According to DFT-HSE06, HfNiSi3 (P2/m, No. 10) (-1.6% isotropic strain within the (100) plane) has a mean atomic volume of 14.3 Å³/atom.

According to r²SCAN+D3(BJ), C48H20Cl4 (P-1, No. 2) (under 2 GPa pressure) has a mean atomic volume of 9.2 Å³/atom. When C48H20Cl4 (P-1) at ambient pressure is measured, the volume is 10.75 Å³/atom (200 K, diffraction).

At the DFT-PBEsol level, BiTlF6 (Fm-3m, No. 225) (uniaxial strain ∥ [001]: -1.2%) shows a mean atomic volume of 21.2 Å³/atom.

At the DFT-PBEsol level, ZnGa2Po4 (Fmm2, No. 42) shows a mean atomic volume of 32.2 Å³/atom.

According to DFT (LDA), Cs2KHfOF5 (I4mm, No. 107) has a mean atomic volume of 18.2 Å³/atom.

According to DFT-r2SCAN, Sr4N2FBr (R-3m, No. 166) has a mean atomic volume of 21.7 Å³/atom.

At the DFT-PBEsol level, Ba2LaRuO6 (R-3) shows a mean atomic volume of 15.3 Å³/atom. In the lab, Ba2LaRuO6 (P-1) shows a volume of 15.59 Å³/atom (diffraction).

According to rSCAN, scheelite-type YVO4 (I41/a) has a mean atomic volume of 11.8 Å³/atom. As measured, YVO4 (I41/amd) has a volume of 13.28 Å³/atom (diffraction).

According to DFT-PBEsol, Sc3Fe2Co6Ni (R-3m, No. 166) has a mean atomic volume of 12.8 Å³/atom.

According to PET-MAD-S 1.6 (machine-learned potential), Ti2O (P42/mnm, No. 136) has a mean atomic volume of 12.2 Å³/atom.

At the SCAN+rVV10 level, CaMnO3 (Pm-3m, No. 221) (remark: not the ground state) shows a mean atomic volume of 10.4 Å³/atom.

At the DFT-PBEsol level, Sr3Ga2Se6 (I4/mmm) shows a mean atomic volume of 26.9 Å³/atom.

According to DFT-r2SCAN, Co2NiGe3 (P4/mmm, No. 123) has a mean atomic volume of 12.3 Å³/atom.

At the rVV10 level, C16H11N3 (P-1, No. 2) (under 2 GPa pressure) shows a mean atomic volume of 8.6 Å³/atom. Measurements on C16H11N3 (P-1) at ambient pressure find a volume of 9.89 Å³/atom (293 K, diffraction).

According to SevenNet-0 (machine-learned potential), Pd5Au2Cu (I4/mmm) (+0.75% uniaxial strain along [100]) has a mean atomic volume of 15.7 Å³/atom.

At the PET-OMAD-S+D3(BJ) (machine-learned potential) level, Ga5Al3TeSe7 (P3m1, No. 156) shows a mean atomic volume of 23.6 Å³/atom.

According to GAM, WRh3 (Pm-3m, No. 221) has a mean atomic volume of 14.4 Å³/atom. In the lab, WRh3 (P63/mmc) shows a volume of 14.00 Å³/atom (diffraction).

According to DFT-r2SCAN, Al4SbAs3 (Amm2, No. 38) has a mean atomic volume of 24.5 Å³/atom.

At the DFT-r2SCAN level, Nb10Pb7 (P-31m, No. 162) (-0.8% isotropic strain within the (0001) plane) shows a mean atomic volume of 21.1 Å³/atom.

According to MACE-MPA-0+D3(BJ) (machine-learned potential), InGa2Al3As6 (P3m1, No. 156) has a mean atomic volume of 23.8 Å³/atom.

At the PET-MAD-S 1.6 (machine-learned potential) level, Cd5Hg3Se6Te2 (R3m) shows a mean atomic volume of 30.7 Å³/atom.

At the DFT-PBEsol level, Zr6GeSi (P-6m2, No. 187) shows a mean atomic volume of 19.4 Å³/atom.

According to PET-MAD-S 1.6 (machine-learned potential), NbIr (P4/mmm, No. 123) has a mean atomic volume of 16.0 Å³/atom. In experiments on it, the volume is 15.68 Å³/atom (diffraction).

According to PET-MAD-S 1.6 (machine-learned potential), rutile WO2 (under 1.5 GPa pressure) has a mean atomic volume of 10.9 Å³/atom. When WO2 (P21/c) at ambient pressure is measured, the volume is 11.09 Å³/atom (diffraction).